Calculated properties

DFT-LDA predicts that Ga3B3N5P (space group P3m1) (fixed Ga3B3N5As cell) has a calculated smallest direct gap of 0.276 eV. DFT (PBEsol) gives VNbO4 (space group Cmmm) (-1% axial strain in the [100] direction) a lattice constant a of 6.503 Å, a lattice constant b of 6.654 Å, a lattice constant c of 2.969 Å, a density of 5.373 g/cm³, a mean distance to the nearest neighbour of 1.967 Å and a shortest distance from Nb to its first shell of neighbours of 1.978 Å. DFT (PBEsol) gives Pb4SnTe5 (space group I4/mmm) (remark: without LO-TO splitting) a highest zone-center phonon of 109 cm⁻¹. PBEsol0 gives La3ReO8 (space group Cmcm) a calculated band gap of 3.58 eV. HSE06@PBE gives Cd2ZnSe3 (space group P3m1) (+0.75% biaxial strain in the (11-20) plane) a calculated smallest direct gap of 1.443 eV. When unstrained Cd2ZnSe3 (alloy, P63mc) is measured, the band gap is 1.99 eV (295 K, photoluminescence). DFT (PBEsol) predicts that TiMoCN (space group P3m1) (-1% uniaxial strain along [0001]) has a volume of 10.1 Å³ per atom. TPSS predicts that SrHfO2 (space group R3m) (remark: doubtful) has a hole mass (harmonic mean over directions) of 1.481 m_e. LDA (VWN) predicts that ZrSiC2 (space group P6_3mc) has a calculated band gap of 0.78 eV. PET-OMat-S (machine-learned potential) predicts that PtNiGe2 (space group Pmc2_1) (+2.4% axial strain in the [010] direction) has a volume of 15.4 Å³ per atom. GFN1-xTB (tight binding) predicts that Sn (space group I4/mmm) (remark: without LO-TO splitting) has a highest zone-center phonon of 230 cm⁻¹. Measurements on Sn (β-Sn, I41/amd) find a highest zone-centre phonon of 132.5 cm⁻¹ (Γ5 mode, neutron scattering). DFT-LDA predicts that inverse spinel Fe3O4 (+1% axial strain in the [001] direction) has a magnetic moment of 0.57 μB per atom. Experimentally, unstrained Fe3O4 (Fd-3m) has a saturation moment per atom of 0.586 μB (approximate). PET-MAD-S 1.6 (machine-learned potential) gives Ga2BN3 (space group R3) an elastic constant C44 of 118.7 GPa, a Poisson's ratio (Hill average) of 0.256, a Vickers hardness (empirical estimate) of 20.87 GPa, a longitudinal speed of sound in a polycrystal of 8.608 km/s, a transverse speed of sound in a polycrystal of 4.927 km/s and an elastic Debye temperature of 773.7 K.